DFT results

| Compound | Space group | System | Method | Remark | Result | measured |
|---|---|---|---|---|---|---|
| Ag3TlGa2Se6 | I-4 | - | HSE06 | - | computed E_g^dir 0.828 eV | - |
| PbZnTe2 | R3m | -2% biaxial strain in the (0001) plane | LDA | - | computed energy band gap 0.45 eV | - |
| C4H12CdI2N4Se4 | Fdd2 | - | r2SCAN+D3(BJ) | - | average electron effective mass 6.67 m0 | - |
| MnAg8Cu2 | C2/m | - | r2SCAN | - | E_f 0.07 eV/atom | - |
| CrTi2Te4 | C2/m, no. 12 | spins up-up-down | PBEsol | - | average nearest-neighbor distance ⟨d_NN⟩ 2.698 Å | - |
| Cu2CdSiS2Se2 | Fmm2 | - | OFR2 | - | atomic volume 20.4 Å³ per atom | - |
| TiZrVTe6 | Cm, no. 8 | -0.8% biaxial strain in the (001) plane | r2SCAN+rVV10 | - | net magnetic moment μ 0.20 μB/atom | - |
| C20H14N2 | P-1, no. 2 | at 2 GPa | HSE06+D3 | - | unit-cell edge length a 5.531 Å; b 8.396 Å; cell parameter along the c axis 12.85 Å; ρ 1.589 g/cm^3; average nearest-neighbor distance ⟨d_NN⟩ 1.141 Å; d_min(C–first shell) 1.079 Å | C20H14N2 (P-1): a = 5.75, b = 8.853, c = 13.142 Å (single crystal, 293 K, single-crystal X-ray diffraction, on the paper's own axes) |
| Zr3Ge | Pm-3n, no. 223 | - | PET-OMat-S (machine-learned potential) | - | compression modulus 98 GPa | - |
| Cu9In2Ge | I4/mmm, no. 139 | I4/mmm order with 67% unlike pairs | r2SCAN+SOC | doubtful | DOS near E_F (about ±0.4 eV) 0.268 states/eV per atom | - |
| In4P2BiSb | Pmm2, no. 25 | -1.5% uniaxial strain along [100] | SCAN | - | ΔE vs. the undeformed cell 1.917 meV/atom; axial stress under uniaxial loading (tensile positive) -1.131 GPa | - |
| Sr2CaCoS6 | P21/c | no spin | HSE06 | - | computed energy band gap 0.00 eV | - |
| TiCoGe | P-62m | - | r2SCAN | doubtful: it relaxed to a cell whose proportions differ from the given one's by over 8% | E_f -0.57 eV/atom | - |
| cubic calcium difluoride | - | +1.5% biaxial strain in the (110) plane | PBEsol | - | average electron effective mass 0.55 m0 | - |
| IrPd2 | I4/mmm | - | r2SCAN | - | DOS near E_F (about ±0.2 eV) 1.672 states/eV per atom; ⟨v_F⟩ 3.318 10⁵ m/s; isotropic shear modulus μ (Hill approximation) 89.74 GPa; VRH Young's modulus 239.1 GPa; elastic stiffness coefficient c11 374.2 GPa; elastic stiffness coefficient c12 157.8 GPa | - |
| Ta6Mo | I4/mmm, no. 139 | at 6 GPa | WC | - | computed energy band gap 0.00 eV | - |
| magnesium hexafluorostannate | P312, no. 149 | - | WC | - | E_f -2.88 eV/atom | - |
| C3S | I4/mcm, no. 140 | - | MVS | - | average electron effective mass 1.34 m0 | - |
| La4O3 | I4/mmm | +1% biaxial strain in the (001) plane | r2SCAN | - | atomic volume 20.0 Å³ per atom | - |
| Ag6GeSO8 | I41/amd, no. 141 | -0.5% biaxial strain in the (001) plane | PBEsol | - | atomic volume 13.5 Å³ per atom | unstrained Ag6GeSO8 (I41/amd): volume = 14.42 Å³/atom (diffraction) |
| HfTa4Fe | C2/m | - | r2SCAN | - | DOS near E_F (about ±0.2 eV) 1.010 states/eV per atom; spin polarization near the Fermi level 0.74 %; largest local magnetic moment (spin contribution) 1.776 Bohr magnetons | - |
| chalcopyrite CdGeP2 | I-42d | +1.6% biaxial strain in the (110) plane | PBEsol | - | atomic volume 22.6 Å³ per atom | unstrained CdGeP2 (I-42d): volume = 22.15 Å³/atom (diffraction) |
| Al2B2P3As | P3m1 | - | r2SCAN | - | computed E_g^dir 0.586 eV | - |
| NiMo8 | I4/mmm, no. 139 | - | PET-OMat-S (machine-learned potential) | - | E_f 0.10 eV/atom | - |